SrYAgTe3 (space group Cmcm); PET-OMAD-S+D3(BJ) (machine-learned potential) (remark: without LO-TO splitting); highest phonon wavenumber at q = 0 (without LO–TO splitting): 177 1/cm
InTi2ScC (space group P4/mmm); PBEsol; formation enthalpy: -0.64 eV per atom
ZnCd3Se4 (space group I-42m); optPBE-vdW; lowest Γ-point phonon frequency excluding acoustic modes (imaginary reported as negative): 39.67 1/cm
AgCsH2I4 (space group I422); LDA; electron effective mass m*: 0.17 m₀
SrAgBi (space group P-6m2); LDA; N(E) within ~0.2 eV of E_F: 0.241 states/eV per atom; mean Fermi speed: 3.968 10⁵ m/s
Cd2SSe (space group Cm); HSE06; calculated electronic band gap: 1.78 eV
SrS3 (space group P-421m); r2SCAN; direction-averaged optical dielectric constant: 5.690; zero-frequency electronic refractive index (directional average): 2.385
GaTiB (space group P-6m2), +1% biaxial strain in the (0001) plane; r2SCAN; calculated electronic band gap: 0.00 eV
Fe3W (space group Pm-3m); r2SCAN+SOC; net spin moment: 0.99 Bohr magnetons per atom
IrHf3Zr2 (space group R-3m); optB88-vdW (remark: doubtful: it includes the strain energy of another functional's geometry); formation enthalpy: -0.37 eV per atom
BiTlAg2I4Br2 (space group P1); MACE-MPA-0+D3(BJ) (machine-learned potential); V/N: 37.0 Å^3/atom
Zn3PbSSe3 (space group Pmm2); OFR2; V/N: 24.6 Å^3/atom
MgAu2Sr2O2Se2 (space group I4/mmm); PBEsol; formation enthalpy: -1.59 eV per atom
Be2SSe (space group P-4m2), +1% biaxial strain in the (100) plane; r2SCAN; length of lattice vector c: 5.068 Å; density ρ: 3.336 g/cm³; average distance from each atom to its closest neighbor: 2.163 Å; shortest center-to-vertex distance in the Se coordination polyhedron: 2.219 Å; longest Se–neighbour distance in the first coordination sphere: 2.231 Å; strain along the (100) plane normal: -0.439 %
ScLa3S4 (space group Pm-3m); SevenNet-0 (machine-learned potential); VRH shear modulus G: 30.13 GPa; Young's modulus (Voigt–Reuss–Hill average): 80.72 GPa; highest phonon frequency at q = 0 for the cell used in the calculation: 253.4 1/cm; energy of mixing ΔE_mix (reference states: ScS and LaS, both in space group Fm-3m): 75.59 meV atom⁻¹; Poisson's ratio (Voigt–Reuss–Hill average): 0.340; longitudinal wave velocity of the polycrystalline aggregate: 4.905 km s⁻¹
Na2KCsTe2 (space group P-3m1); PBEsol; ε_s: 9.4
GaFeMg (space group I4mm); HSE06 (remark: not the ground state; doubtful); formation enthalpy: 0.04 eV per atom
Al3BN2P2 (space group Pm); PBEsol; VRH shear modulus G: 79.94 GPa; Young's modulus (Voigt–Reuss–Hill average): 201.5 GPa; Poisson's ratio (Voigt–Reuss–Hill average): 0.260; longitudinal wave velocity of the polycrystalline aggregate: 9.251 km s⁻¹; aggregate shear-wave velocity V_S: 5.267 km s⁻¹; Debye temperature derived from elastic moduli: 739.6 K
MgTa2S6 (space group C2/m); PBEsol (remark: doubtful); orientationally averaged effective hole mass (harmonic average): 1.740 m₀
Cu2Sb-type MnAlGe (space group P4/nmm), -1% uniaxial strain along [001]; vdW-DF-cx; N(E) within ~0.2 eV of E_F: 0.519 states/eV per atom; spin polarization around the Fermi energy: -12.51 %; maximum site-projected spin moment: 2.096 μB [expt.: unstrained MnAlGe (P4/nmm): ordered moment = 1.4 μB (powder, for Mn, neutron diffraction)]
MgCdGe2BiAs3 (space group P1); PBEsol; density ρ: 5.564 g/cm³; average distance from each atom to its closest neighbor: 2.522 Å; unit cell dimension a: 6.001 Å; unit cell dimension b: 6.200 Å; length of lattice vector c: 7.102 Å; average distance from As to its 4 nearest neighbors: 2.544 Å
TaRbSI3Cl (space group P1); r2SCAN; formation enthalpy: -1.27 eV per atom
beta-GaSe (space group P63/mmc); rVV10; lowest Γ-point phonon frequency excluding acoustic modes (imaginary reported as negative): 17.61 1/cm
Nb2Hf2C3N (space group Pmmm); PET-OMat-S (machine-learned potential); formation enthalpy: -0.95 eV per atom